Q: What does DFT-PBE give for ZnGeCSe (R3m)?
A: The volume is 16.9 A^3/atom.

Q: What does DFT-PBE give for the (001) surface of scheelite-type PbWO4 (I41/a) (14.9 Å film)?
A: The ionization energy is 7.18 eV.

Task: estimate the DFT (LDA) result for a two-dimensional structure of α-titanium nitride bromide (Pmmn) (2 layers thick).
Answer: conduction band minimum below the vacuum level 5.90 eV

Q: What does DFT (LDA) give for a zinc-blende cadmium oxide(110) slab (14.2 Å thick)?
A: The conduction band minimum below the vacuum level is 5.78 eV.

Task: estimate the HSE06@PBE result for the (010) surface of alpha-SnS (Pnma) (4.0 Å film).
Answer: conduction band minimum below the vacuum level 3.65 eV
As measured, SnS (Pnma) has an electron affinity of 3.65 eV (single crystal, 300 K, XPS and IPES).

Q: What does DFT-PBEsol give for Li2PdIn (F-43m)?
A: The a is 6.305 Å.

Q: What does HSE06@PBE give for an ordered Sn0.25Si0.25Ge0.5(110) slab (I-42d) (H-passivated thin film, t = 8.3 Å)?
A: The ionization energy is 4.89 eV.

Task: estimate the r2SCAN+rVV10 result for a neutral Zr-site vacancy (V_Zr) in HfZr2Se6 (P-3m1) (36-atom cell, μ_i = μ_i(pure element)) (remark: doubtful: it includes the strain energy of another functional's geometry).
Answer: formation energy 7.90 eV

Task: estimate the DFT-PBE result for beta-quartz GeO2 (P6222).
Answer: E_f -1.54 eV per atom
Experimentally, GeO2 (phase not stated) has a formation enthalpy of -131.7 kcal/mol (298 K).

Task: estimate the DFT-PBEsol result for the (11-20) surface of In2Ga2AlP5 (R3m) (7.9 Å film).
Answer: conduction band minimum below the vacuum level 4.15 eV

Task: estimate the PET-MAD-S 1.6 (machine-learned potential) result for TaW3Si8 (Cmmm).
Answer: volume 13.6 A^3/atom

Q: What does PBE+D3(BJ) give for InGa3Se3S (P3m1)?
A: The elastic modulus C13 is 10.60 GPa, the elastic modulus C33 is 37.72 GPa and the elastic modulus C44 is 9.20 GPa.

Task: estimate the DFT (LDA) result for bismuth niobate (Pmn2_1) (remark: doubtful: it includes the strain energy of another functional's geometry).
Answer: E_f -2.40 eV per atom

Q: What does PET-OMat-S (machine-learned potential) give for ordered InP0.5Sb0.5 (R3m)?
A: The softest optical mode frequency at q = 0 (negative if unstable) is 37.54 cm^-1.

Task: estimate the DFT-r2SCAN result for a neutral As-site vacancy (V_As) in Sb2AsS2 (C2/m) (30-atom cell, μ_i = μ_i(pure element)).
Answer: formation energy 1.63 eV

Q: What does WC give for a Cu3Sn(0001) slab (P6_3/mmc) (4.3 Å thick) (remark: doubtful: it includes the strain energy of another functional's geometry)?
A: The specific surface energy is 1.38 J/m^2.

Q: What does DFT-PBE give for Ni substituting for Co in Co (Fm-3m) (6.25% Ni)?
A: The DOS within ~0.4 eV of E_F is 1.156 states/eV per atom, the near-E_F spin polarization is -68.90 %, the net spin magnetization integrated over the cell is 25.47 Bohr magnetons and the maximum atom-resolved spin moment is 1.680 Bohr magnetons.

Q: What does DFT-PBE give for Sn2Si3C4Ge (Cm)?
A: The a is 11.38 Å, the lattice parameter b is 3.386 Å and the lattice parameter c is 8.609 Å.

Task: estimate the PW91 result for a B1 lead sulfide(001) slab (14.8 Å thick) (remark: doubtful: it includes the strain energy of another functional's geometry).
Answer: specific surface energy 0.22 J/m^2

Q: What does PET-OMAD-S (machine-learned potential) give for a NbIrSi(100) slab (Pnma) (9.6 Å thick)?
A: The specific surface energy is 3.32 J/m^2.

Task: estimate the DFT (LDA) result for the (001) surface of Ni3Sn4 (C2/m) (5.0 Å film).
Answer: DOS within ~0.2 eV of E_F 0.687 states/eV per atom

Task: estimate the PW91 result for B27 iron monoboride.
Answer: DOS within ~0.2 eV of E_F 0.776 states/eV per atom, near-E_F spin polarization -75.26 % and maximum atom-resolved spin moment 1.201 Bohr magnetons
In experiments on FeB (Pnma), the ordered moment is 1.1 μB (for Fe, 4 K, magnetisation).

Task: estimate the DFT-PBEsol result for a D019 Fe3Ga(0001) slab (P6_3/mmc) (8.2 Å thick).
Answer: magnetic moment 1.74 μ_B/atom

Q: What does DFT-PBEsol give for In3GaTe2Se2 (C2)?
A: The volume is 27.6 A^3/atom.

Task: estimate the DFT-PBEsol result for a neutral Sb-site vacancy (V_Sb) in La4BiSb (I4mm) (supercell of 30 atoms).
Answer: DOS within ~0.4 eV of E_F 1.318 states/eV per atom

Task: estimate the DFT-PBEsol result for a β-germanium nitride(0001) slab (4.6 Å thick).
Answer: calculated band gap E_g 0.46 eV

Task: estimate the PBE+rVV10L result for HfZr3C2N2 (C2).
Answer: DOS within ~0.4 eV of E_F 0.241 states/eV per atom

Q: What does MACE-MPA-0 (machine-learned potential) give for InGaAl2O6 (R3)?
A: The volume is 10.0 A^3/atom.

Q: What does DFT-PBE give for In substituting for Sn (site 1 of 2) in CdZnSn2O6 (R3) (1 in 8)?
A: The net spin magnetization integrated over the cell is 0.998 Bohr magnetons and the maximum atom-resolved spin moment is 0.073 Bohr magnetons.

Task: estimate the DFT-PBE result for Pb3SiGe2Cl18 (R32) (remark: doubtful: it includes the strain energy of another functional's geometry).
Answer: E_f -0.98 eV per atom

Q: What does DFT-PBE give for ordered GaSb0.75As0.25 (P-43m) (remark: doubtful: it includes the strain energy of another functional's geometry)?
A: The alloy formation enthalpy from the F-43m parent compounds GaAs and GaSb is 19.48 meV per atom.

Task: estimate the PET-OMAD-S (machine-learned potential) result for W2MoSi6 (Immm).
Answer: softest optical mode frequency at q = 0 (negative if unstable) 130.7 cm^-1